1. ordered Hf0.2Zr0.4Ti0.4N (space group #71): r2SCAN+SOC DOS within ~0.2 eV of EF 0.404 states/eV per atom
2. Ta6Nb (space group #12), (100) surface plane, slab thickness = 15.4 Å: HSE06 DOS within ~0.2 eV of EF 1.009 states/eV per atom
3. Ag6Cu (space group #148), (11-20) surface plane, slab thickness = 7.5 Å: HSE06 (remark: doubtful) DOS within ~0.2 eV of EF 0.218 states/eV per atom
4. BaCaGa (space group #129), (101) surface plane, slab thickness = 4.3 Å: vdW-DF3-opt2 DOS within ~0.2 eV of EF 1.558 states/eV per atom
5. SnTe5, (100)-oriented slab, approximately 11 Å thick, with Se on the outermost Te sites: HSEsol+SOC DOS within ~0.2 eV of EF 0.420 states/eV per atom
6. TiRh4Al5 (space group #123), (110) surface plane, slab thickness = 4.2 Å: r2SCAN DOS within ~0.2 eV of EF 0.668 states/eV per atom
7. Nb5Cr4Fe (space group #123), (101) surface plane, slab thickness = 6.0 Å: r2SCAN+rVV10 DOS within ~0.2 eV of EF 0.894 states/eV per atom, spin polarization near the Fermi level -6.50 %, maximum local spin moment 3.625 Bohr magnetons
8. Pt3Sn (space group #194), (10-10) surface plane, slab thickness = 9.8 Å: PBEsol DOS within ~0.2 eV of EF 0.882 states/eV per atom
9. CuFeSb (space group P4/nmm): r2SCAN+rVV10 DOS within ~0.2 eV of EF 0.389 states/eV per atom, spin polarization near the Fermi level -21.37 %, maximum local spin moment 2.829 Bohr magnetons [observed: ordered moment 1.5 μB (for Fe, neutron powder diffraction)]
10. Co3Pt2Ni4, (100)-oriented slab, ~11 Å thick, indexed on the ordered crystal's axes, outermost Ni replaced by Ru: HSE06 DOS within ~0.2 eV of EF 0.267 states/eV per atom, spin polarization near the Fermi level -25.75 %, maximum local spin moment 2.352 Bohr magnetons
11. CaPd2Sn (space group #194), (10-10) surface plane, slab thickness = 11.8 Å: vdW-DF-C09 DOS within ~0.2 eV of EF 0.549 states/eV per atom
12. In3Te (space group Pnma), (001) surface, 6.5 Å film: LDA DOS within ~0.2 eV of EF 0.430 states/eV per atom
13. Ba5Sr4Mg (space group #123), (101) surface plane, slab thickness = 12.9 Å: BEEF-vdW DOS within ~0.2 eV of EF 1.675 states/eV per atom
14. Ca4Pt3 (space group #166), (10-11) surface plane, slab thickness = 12.4 Å: PBEsol DOS within ~0.2 eV of EF 0.417 states/eV per atom
15. Zr4RuRh (space group P4/mmm), (110) surface, 6.9 Å film: r2SCAN (remark: doubtful) DOS within ~0.2 eV of EF 0.994 states/eV per atom
16. NiAu2Zn, (110)-oriented slab, approximately 8 Å thick, with Cu on the outermost Au sites: r2SCAN DOS within ~0.2 eV of EF 0.575 states/eV per atom
17. BaSrZnAl (space group #160), (11-20) surface plane, slab thickness = 8.9 Å: LDA DOS within ~0.2 eV of EF 1.230 states/eV per atom
18. PdSnSe2 (space group #166), (11-20) surface plane, slab thickness = 7.9 Å: r2SCAN+SOC DOS within ~0.2 eV of EF 0.578 states/eV per atom
19. HfAuN (space group #59), (010) surface plane, slab thickness = 10.1 Å: PBEsol (remark: doubtful) DOS within ~0.2 eV of EF 0.313 states/eV per atom
20. Ti2V2C3 (space group #12), (001) surface plane, slab thickness = 4.9 Å: HSE12s (remark: doubtful: a missing or small moment may come from starting with too little spin, or none) DOS within ~0.2 eV of EF 0.441 states/eV per atom
21. Ru5Pt2 (space group #71): PBEsol DOS within ~0.2 eV of EF 1.030 states/eV per atom, GH 187.1 GPa, Young's modulus (Voigt–Reuss–Hill average) 470.8 GPa, Hill-averaged Poisson ratio 0.258, aggregate compressional wave velocity VP 6.110 km/s, transverse elastic wave velocity in the polycrystal 3.489 km/s
22. CsCl-type VTc: HSE12s DOS within ~0.2 eV of EF 0.269 states/eV per atom, avg. Fermi velocity vF 6.373 10⁵ m/s
23. BaGa3 (space group #194), (10-11) surface plane, slab thickness = 14.5 Å: PBEsol DOS within ~0.2 eV of EF 0.534 states/eV per atom
24. Ir2Co (space group #12), (100) surface plane, slab thickness = 4.7 Å: SOGGA DOS within ~0.2 eV of EF 1.529 states/eV per atom, spin polarization near the Fermi level -14.10 %, maximum local spin moment 1.333 Bohr magnetons
25. Ru4FeGa5 (space group #123), (110) surface plane, slab thickness = 6.3 Å: HSE06 DOS within ~0.2 eV of EF 0.358 states/eV per atom, spin polarization near the Fermi level -24.97 %, maximum local spin moment 3.157 Bohr magnetons
26. ScHfP2 (space group R-3m), (11-20) surface, 12.9 Å film: HSE06 DOS within ~0.2 eV of EF 0.346 states/eV per atom
27. TaNb2Mo3 (space group #38): HSE12s DOS within ~0.2 eV of EF 0.617 states/eV per atom
28. Sc2AsSe (space group #166), (11-20) surface plane, slab thickness = 9.5 Å: LDA DOS within ~0.2 eV of EF 0.519 states/eV per atom
29. Fe4Co3 (space group #166), (0001) surface plane, slab thickness = 5.7 Å: r2SCAN+rVV10 DOS within ~0.2 eV of EF 0.322 states/eV per atom, maximum local spin moment 3.248 Bohr magnetons
30. Ti4InC2P (space group #187), (11-20) surface plane, slab thickness = 4.7 Å: r2SCAN+SOC DOS within ~0.2 eV of EF 0.611 states/eV per atom
31. ScTiAg4 (space group #123): HSE12 DOS within ~0.2 eV of EF 0.262 states/eV per atom, spin polarization near the Fermi level -0.23 %, maximum local spin moment 1.035 Bohr magnetons
32. Ca2PdAu, (110)-oriented slab, approximately 10 Å thick, with Mg on the outermost Ca sites: PBEsol (remark: doubtful) DOS within ~0.2 eV of EF 0.399 states/eV per atom